## tetragonal CaCdO2 [No. 141]
DFT-HSE06 results
computed E_g^dir: 3.52 eV
crystallographic density D_x: 5.73 g/cm3
expt.: Cd0.5Ca0.5O (alloy, Fm-3m): optical gap = 2.83 eV

## orthorhombic BaCaI3 [No. 36]
r2SCAN+rVV10 results
ΔH_f: -1.73 eV atom⁻¹

## hexagonal LaNiPt4 [No. 187]
DFT-r2SCAN results
net magnetic moment μ: 0.00 μB/atom

## trigonal AgLuTe2 [No. 164]
DFT-HSE06 results
computed electronic band gap: 1.24 eV